Computed values

ordered Mg₀.₅Zn₀.₅Se [No. 186], (101̄0)-oriented surface, thickness t = 3.6 Å by GGA-PBE -> ionisation energy 5.96 eV
LiAlO₂ [No. 92], (001)-oriented surface, thickness t = 4.7 Å by GGA-PBE -> CBM depth below vacuum 2.53 eV
CuPt-ordered InGaAs2 [R3m], (11-20) surface, 4.2 Å film by GGA-PBE -> ionisation energy 5.07 eV
CaF2-type CoSi₂, neutral vacant silicon site (Va_Si), 24-atom simulation cell, Co-rich chemical potentials by GGA-PBEsol (remark: doubtful: it includes the strain energy of another functional's geometry) -> E_form 2.04 eV
SnGeO4 [Cmmm], (010) surface, 13.3 Å film by SCAN -> CBM depth below vacuum 6.69 eV
PbCdSe2 [R-3m], (11-20) surface, 8.3 Å film by PET-OMAD-S (machine-learned potential) -> surface energy σ 0.35 J m⁻²
WMoTe4 [Cm], sheet, 1 layer by HSEsol -> calculated E_g 1.46 eV
zabuyelite (Li₂CO₃) by GGA-PBEsol (remark: doubtful) -> harmonic mean of the directional hole effective masses 5.432 mₑ
InBP₂ [No. 160], neutral boron antisite on the phosphorus site (B_P) (4-fold site), supercell size: 28 atoms, reference: pure elements by PET-MAD-S 1.6 (machine-learned potential) -> E_form 1.33 eV
ZnBi [No. 61] by GGA-PBEsol -> V/N 26.3 Å3/atom [observed: ZnBi (P63mc): volume = 33.44 Å³/atom (diffraction)]
wolframite InNbO₄, (001)-oriented surface, thickness t = 7.7 Å by GGA-PBEsol -> ionisation energy 6.62 eV
hcp Zr, substitutional titanium (Ti_Zr), 1/36 substitution by r²SCAN -> cell length a 3.238 angstrom, cell parameter along the c axis 5.140 angstrom, average nearest-neighbor distance at the 12-coordinate dopant site 3.171 angstrom, relative change in volume per atom -0.697 %
Si3GeSn2 [Imm2], (100) surface, 8.2 Å film, hydrogen-capped by GGA-PBEsol -> ionisation energy 4.48 eV
Fe₂CoNi [No. 123], (110)-oriented surface, thickness t = 4.1 Å by GGA-PBEsol -> maximum site-projected spin moment 2.885 μ_B
Al₃BN₄ [No. 36] by GGA-PBE -> cell length a 6.030 angstrom, lattice constant b 10.42 angstrom, cell parameter along the c axis 4.763 angstrom
ordered In₀.₅Ga₀.₅P [No. 156] by r²SCAN -> cell length a 4.002 angstrom, cell parameter along the c axis 6.624 angstrom
ThSbTe [No. 129], (100)-oriented surface, thickness t = 4.4 Å by GGA-PBEsol -> E_vac − E_F 4.39 eV
ordered Cd₀.₅Zn₀.₅In₂O₄ [No. 216], neutral lithium interstitial defect (Liᵢ), supercell size: 28 atoms, reference: pure elements by GGA-PBEsol (remark: doubtful) -> E_form -0.48 eV
ordered Sn₀.₅Si₀.₅C [No. 156] by PET-OMAD-S (machine-learned potential) -> V/N 13.1 Å3/atom
ordered In₀.₅Ga₀.₅Se [No. 156] by HSE06@PBE -> calculated lowest direct band-gap energy E_dir 0.991 eV
HfZrSe2S2, sheet by GGA-PBEsol -> mean nearest-neighbor separation 2.580 angstrom, vertical distance between the top and bottom atoms 3.236 angstrom, cell length a 3.668 angstrom, lattice constant b 6.343 angstrom, average bond length from S to its 3 closest atoms 2.543 angstrom, average bond length from Se to its 3 closest atoms 2.664 angstrom
NiRu₃Al₄ [No. 229], palladium-for-nickel substitution (Pd_Ni), 1/4 substitution by DFT-LDA (remark: doubtful: it includes the strain energy of another functional's geometry) -> energy of substitution -0.61 eV
ordered Hf₀.₅Zr₀.₅S₂ [No. 12], 2D sheet, number of layers: 3 by PBE0@PBE -> CBM depth below vacuum 4.63 eV
ZrSSe [No. 12], 2D sheet, 1-layer slab by DFT-LDA -> calculated E_g 0.52 eV [observed: bulk ZrSSe (alloy, P-3m1): band gap = 1.32 eV (optical absorption)]
MgZn3O4 [Amm2] by AM05 -> ΔE_f -1.73 eV per atom
ordered Mg₀.₅Cd₀.₅S [No. 156], (112̄0)-oriented surface, thickness t = 4.1 Å by PBE+D3(BJ) (remark: doubtful: it includes the strain energy of another functional's geometry) -> surface energy σ 0.54 J m⁻²
WGeSn [No. 12], (100)-oriented surface, thickness t = 4.3 Å by GGA-PBEsol -> near-Fermi-level density of states (DOS, window half-width ≈ 0.2 eV) 1.267 states/eV per atom
TiSe₂, 2D sheet by GGA-PBE -> near-Fermi-level density of states (DOS, window half-width ≈ 0.4 eV) 0.287 states/eV per atom
VB, thin film exposing the (001) face, approximately 9 Å thick, with W on the outermost V sites by r²SCAN -> near-Fermi-level density of states (DOS, window half-width ≈ 0.2 eV) 0.522 states/eV per atom
Sc₂Ge₂Te₅ [No. 164], neutral vacant scandium site (Va_Sc), supercell of 36 atoms by DFT-LDA (remark: doubtful: the moment doesn't fit the electron count, so bands are partly filled on this k-mesh) -> net spin magnetic moment per cell 0.691 μ_B, maximum site-projected spin moment 0.158 μ_B
AsNbS4 [Cm] by r2SCAN+rVV10 -> near-Fermi-level density of states (DOS, window half-width ≈ 0.2 eV) 0.126 states/eV per atom
ordered Cd₀.₄Hg₀.₂Zn₀.₄Se [No. 8] by PW91 (remark: doubtful: it includes the strain energy of another functional's geometry) -> ΔE_f -0.58 eV per atom